First-principles data

PBEsol+U predicts that HfSn3O8 (Cmmm) has a computed band gap of 1.82 eV.
GFN1-xTB (tight binding) gives Ti2N (P-3m1) (remark: doubtful: the cell is unstable against strain in DFT) a bulk modulus B0 of 201 GPa.
r2SCAN predicts that SrCaSn₂O₆ (Pmma) (Pmma site ordering, fraction of unlike pairs = 67%) (remark: doubtful) has a hole eff. mass (directional harmonic avg.) of 1.897 m_0.
r2SCAN gives MgZnSn₂O₆ (R3) (+2% (0001) biaxial strain) a computed band gap of 2.43 eV.
MS2 gives Co₂Ni₃Si₁₀ (Immm) (shear strain of +2.25% between the [100] and [001] directions) a computed band gap of 0.00 eV.
vdW-DF-C09 predicts that AuI (P4₂/ncm) has a hole eff. mass (directional harmonic avg.) of 0.505 m_0.
r2SCAN gives Hf₄CN₂ (Cmme) (at 10 gigapascals) a computed band gap of 0.00 eV.
MACE-MPA-0 (machine-learned potential) predicts that L12 La3In (Pm-3m) (+2% biaxial strain in the (110) plane) has a lowest zone-center optical phonon frequency (negative if imaginary) of 37.15 cm-1.
GW (G0W0@LDA) gives SrSnO₃ (Pm3̄m) (in the SrTiO₃ lattice) a computed band gap of 5.13 eV. Experiment gives unstrained SrSnO3 (Pnma) an optical gap of 4.1 eV (roughly, an indirect gap, at an unstated temperature).
r2SCAN gives a sheet of In3GaSe3S (-0.75% biaxial strain in its plane) a mean nearest-neighbour distance of 2.535 Å, a distance between the outermost atomic planes of 5.385 Å, a smallest first-neighbour distance of indium of 2.563 Å and a longest In–neighbour distance in the first coordination sphere of 2.774 Å.
PBE gives pyrochlore Lu2Ti2O7 (Fd-3m) an average volume per atom of 11.7 Å³ per atom.
LDA predicts that B19 MoIr has a computed band gap of 0.00 eV. Measurements on MoIr (Pmma) find a band gap of 0 eV (a metal, no gap).
r2SCAN predicts that Na₂Cu₂TeO₆ (C2/m) has a largest on-site spin moment of 0.650 μB.
PBEsol gives GeSi₃O₈ (P4̄) (uniaxial [100] strain of +3%) an average electron effective mass of 0.60 m_0.
PET-MAD-S 1.6 (machine-learned potential) gives CaHgF₃ (R3c) an average volume per atom of 16.5 Å³ per atom.
PBE gives Si₂GeO₆ (C2) (-3% biaxial strain parallel to (001), zero out-of-plane strain) (remark: doubtful) a hole eff. mass (directional harmonic avg.) of 4.133 m_0.
HSE06@PBE predicts that HfO2 (P-3m1) (+1.8% shear strain between [11-20] and [0001]) has a computed band gap of 6.28 eV. Experimentally, unstrained HfO2 (phase not stated) has a band gap of 5.8 eV (approximate).
PBEsol gives HfZrN₂ (P6̄m2) a ΔEf of -1.93 eV per atom.
MACE-MPA-0 (machine-learned potential) gives rutile SnO₂ (P4₂/mnm) ([001] axis strained by +1.6%, remaining dimensions unchanged) a ΔE vs. the undeformed cell of 3.448 meV atom⁻¹ and a σ (uniaxial, tension positive) of 5.427 GPa.
PBE predicts that δ-HAlO₂ (Pmn2₁) (at 5 gigapascals) has a lowest zone-center optical phonon frequency (negative if imaginary) of 278.4 cm-1, an average high-frequency dielectric constant of 3.187 and a long-wavelength refractive index n∞ averaged over polarisation directions of 1.785. Measurements on HAlO2 (boehmite, Cmcm) at ambient pressure find a refractive index of 1.624 (at 589.6 nm).
PBE predicts that Mo₂Ni (Fm3̄m) has a ΔEf of 0.68 eV per atom.
PBEsol gives Ga₅P₂As₃ (R3m) (uniaxial [112̄0] strain of +2.25%) a hole eff. mass (directional harmonic avg.) of 0.115 m_0, a ΔE vs. the undeformed cell of 3.836 meV atom⁻¹ and a σ (uniaxial, tension positive) of 2.590 GPa.
MACE-MPA-0 (machine-learned potential) gives La₄P₂S₃ (P6̄m2) a second-order elastic constant C44 of 15.66 GPa.
MACE-MPA-0 (machine-learned potential) predicts that calcite-type VBO₃ (R3̄c) has an average volume per atom of 9.4 Å³ per atom. Measurements on it find a volume of 8.64 Å³/atom (diffraction).
r2SCAN+rVV10 gives SnC (P-6m2) an average volume per atom of 14.3 Å³ per atom.
PBE predicts that CaCr₄S₈ (R3̄m) (without spin polarization) (remark: doubtful) has a density of states within about 0.4 eV of the Fermi energy of 0.934 states/eV per atom.
PBEsol predicts that VFe₂Al (I4/mmm) (in the MnFe₂Al lattice) has a computed band gap of 0.00 eV.
r2SCAN predicts that Cs₂SnBr₃I₃ (R3m) (+2% (112̄0) biaxial strain) has a ΔE vs. the undeformed cell of 1.852 meV atom⁻¹ and an average in-plane stress (tensile positive) of 0.372 GPa.
r2SCAN gives rocksalt LiCl (Fm3̄m) a melting temperature Tm of 829.0 K. As measured, LiCl (Fm-3m) has a melting point of 883 K (α).
PBEsol gives CuPt-ordered In₂PAs (remark: without LO-TO splitting) a maximum zone-center phonon frequency (no LO-TO splitting) of 300 cm-1.
SCAN predicts that a 2D sheet of SnGeSb₄Te₈ (under an in-plane biaxial strain of +4%) has a conduction band minimum below the vacuum level of 4.78 eV.
HSE06 gives a 2D sheet of ZrPtSe₄ an E_vac − E_VBM of 5.37 eV.